Calculated properties

With HSE06@PBE, we obtain for Bi4Se3Te3 (space group Pm) a calculated max. energy gap near EF of 1.055 eV and a calculated HOMO-LUMO energy gap ΔEHL of 1.055 eV.
With PBE, we obtain for an ultrathin sheet of WMoSe4 (space group Pmma) (3L) an IP of 4.94 eV.
With r²SCAN+rVV10, we obtain for Pt2S2SeTe (space group P3m1) a N(E) within ~0.4 eV of EF of 0.215 states/eV per atom.
Calculations on Au on the Cd site (site 4 of 4) in Cd4S3Se (space group P3m1) (Au doping level: 25%) with PBEsol yield a unit-cell parameter a of 4.108 Å.
In the lab, CrSBr (Pmmn) shows an optical gap of 1.32 eV (film, 7 layers, 4 K, micro-photoluminescence). Calculations on a sheet of CrSBr (space group Pmmn) (1 layer) with HSE03 yield a calculated electronic band gap of 1.71 eV.
With PBE, we obtain for LaNi2Ge2 (space group Fmmm) a volume per atom of 17.9 Å³ per atom.
Calculations on CoCu2 (space group Fm-3m) with MACE-MPA-0 (machine-learned potential) yield a volume per atom of 14.6 Å³ per atom.
With optB86b-vdW, we obtain for a neutral Pb-site vacancy in Au2Pb (space group Fd-3m) (24 atoms/cell) a calculated HOMO-LUMO energy gap ΔEHL of 0.000 eV.